With PBEsol, we obtain for GeSiSn2 [P63mc] a volume of 27.6 A^3/atom. With r2SCAN, we obtain for MnNiF6 [R-3] a volume of 11.4 A^3/atom. In the lab, MgGeO3 (C2/c) shows a volume of 10.88 Å³/atom (293 K, diffraction). Calculations on MgGeO3 [P21/m] with HSE06+D3 yield a volume of 12.1 A^3/atom. With PBEsol, we obtain for Br5Na3Tl2 [C2/m] a volume of 30.2 A^3/atom. Calculations on As2Ga5P3 [C2] with r2SCAN yield a volume of 21.2 A^3/atom. Experimentally, GaN (P63mc) has a volume of 11.52 Å³/atom (diffraction). With LDA, we obtain for gallium nitride a volume of 11.5 A^3/atom. Calculations on CaPd4In2 [P42/mnm] with r2SCAN yield a volume of 19.3 A^3/atom. With EAM (force field), we obtain for NiCuAl2 [R3m] (remark: doubtful: it relaxed to a cell whose proportions differ from the given one's by over 8%) a volume of 14.1 A^3/atom.